crystal  symmetry  case  method  calculated E_gap [eV]  lab value
NiTa2  Fm-3m  +0.8% uniaxial strain along [001]  DFT (PBEsol)  0.00  unstrained NiTa2 (C16, I4/mcm): band gap = 0 eV (a metal, no gap)
lanthanum lutetium fluoride (LaLuF6)  P2/m  -  PBE0  9.78  -
GeMoSi5W2  Cm  +3% biaxial strain in the (100) plane  r2SCAN+rVV10  0.00  -
ordered K0.5Li0.5TaO3  R3  -  hybrid DFT (HSE06)  6.16  -
CdGeO6Zn4  R3  -  DFT-LDA  1.96  -
strontium hafnium manganese oxide (Sr2HfMnO6)  I4/m  -  DFT-LDA  1.10  -
ordered SnS1.25Se0.75  Cm  -3% biaxial strain in the (100) plane  HSE06@PBE  0.78  unstrained SnS1.25Se0.75 (alloy, P-3m1): optical gap = 1.71 eV (300 K, piezoreflectance)
niobium tungsten sulfide (NbWS4)  P-6m2  +1.5% biaxial strain in the (0001) plane, other dimensions held  DFT-LDA  0.00  -